compound; space group; system; experimental value; method; remark; result
C₂H₆Cl₅TaTe; Cmc2₁, orthorhombic; -; -; r2SCAN+D3(BJ); -; lowest optical-branch frequency at the BZ center (negative for an imaginary mode) 14.75 cm-1
DyCuPb; F4̄3m, cubic; -; -; GGA-PBEsol; "doubtful; without LO-TO splitting"; highest optical phonon frequency at Γ 150 cm-1
TiMnO3; R3c; at 10 GPa; "TiMnO3 (LiNbO3 structure (TiMnO3-II), R3c) at ambient pressure: density = 4.68 g/cm³; TiMnO3 (R3c) at ambient pressure: a = 5.205, c = 13.7 Å"; r²SCAN; -; "lattice parameter along the a axis 5.109 angstrom; length of lattice vector c 13.48 angstrom; calculated density 4.930 g/cm^3; mean distance to the closest neighbouring atom 1.901 angstrom; minimum first-shell distance around O 1.865 angstrom; longest center-to-vertex distance in the O coordination polyhedron 2.222 angstrom"
PtSn4S8Se2; P3m1; -; -; GW (G0W0@HSE06); -; calculated bandgap energy 1.35 eV
BeAg₂GeO₄; I4̄, tetragonal; -; -; HSE; -; "calculated lowest direct band-gap energy E_dir 2.519 eV; reciprocal of the direction-averaged inverse hole effective mass 2.541 m_0"
Ti₆C₃S₂; C2/m, monoclinic; +1% biaxial strain parallel to (100); -; MACE-MPA-0 (machine-learned potential); -; "E_strained − E_unstrained 2.056 meV per atom; half-trace of the in-plane stress tensor (compression negative) 2.489 GPa"
MnRhNiAl; Pmmm; -; -; GGA-PBEsol; -; V/N 12.6 Å³/atom
CuSbAs; P2₁3, cubic; P = 1 GPa; -; PET-OMat-S (machine-learned potential); -; V/N 19.9 Å³/atom
iridium oxide (IrO₂); P4₂/mnm, tetragonal; +2.25% shear, axes [100] and [001]; -; HSE; -; "density of states within about 0.2 eV of the Fermi energy 0.375 states/eV per atom; E_strained − E_unstrained 2.066 meV per atom; shear stress 2.840 GPa"
cobalt oxyfluoride (CoOF); P4₁2₁2, tetragonal; -; -; WC; not the ground state; total magnetic moment per atom 0.68 μB/atom
HgMnSeTe; P3m1, trigonal; -; -; SOGGA; -; V/N 29.1 Å³/atom
C6H18Cl4P2Si; P21/c; at 1 GPa; C6H18Cl4P2Si (P21/c) at ambient pressure: volume = 11.17 Å³/atom (120 K, diffraction); rVV10; -; V/N 10.3 Å³/atom
BeZnTe₂; I4̄2d, tetragonal; -; -; GGA-PBEsol; -; ΔHf -0.37 eV per atom
TlMgSbBr6; P312; at 0.5 GPa; -; r²SCAN; -; V/N 34.0 Å³/atom
Cu₈Al₃; C2/m, monoclinic; -; -; r²SCAN; -; density of states within about 0.4 eV of the Fermi energy 0.262 states/eV per atom
Ca₂Cu₅Al₂; P4/mmm, tetragonal; -; -; HSE; doubtful: it includes the strain energy of another functional's geometry; ΔHf -0.09 eV per atom
Hf2V2CN3; Cmmm; -; -; r²SCAN; -; V/N 10.5 Å³/atom
SrCuMnGe2; I-4m2; +3% uniaxial strain along [001], other dimensions held; -; r²SCAN; -; "density of states within about 0.2 eV of the Fermi energy 0.256 states/eV per atom; spin polarization ratio near the Fermi energy 36.99 %; maximum local spin moment 3.961 Bohr magnetons; atomic orbital magnetic moment (most magnetic element) 0.012 Bohr magnetons; E_strained − E_unstrained 6.448 meV per atom; tension-positive uniaxial stress 3.413 GPa"
ordered Ti₅Ta₀.₅Nb₀.₅; C2/m, monoclinic; +2.4% biaxial strain parallel to (001); -; r²SCAN; -; V/N 17.6 Å³/atom
Ta₄Co₅P₅; I4̄, tetragonal; P = 4 GPa; -; PBE0; -; calculated lowest direct band-gap energy E_dir 2.713 eV
MnRhNiIn; Pmmm, orthorhombic; -; -; WC; -; "density of states within about 0.2 eV of the Fermi energy 0.409 states/eV per atom; Fermi-surface average of vF 4.409 10⁵ m/s; spin polarization ratio near the Fermi energy -6.51 %; maximum local spin moment 3.641 Bohr magnetons"
Sc3GeN; Pm-3m; -; -; GGA-PBEsol; -; calculated bandgap energy 0.00 eV
MoCo₅Al₂; R3̄m, rhombohedral; -; -; r²SCAN; doubtful; ΔHf -0.23 eV per atom
Na₅NpO₆; C2/m, monoclinic; +1.5% biaxial strain parallel to (100); unstrained Na5NpO6 (C2/m): volume = 13.07 Å³/atom (298 K, diffraction); PBEsol+D3(BJ)+SOC; -; V/N 12.5 Å³/atom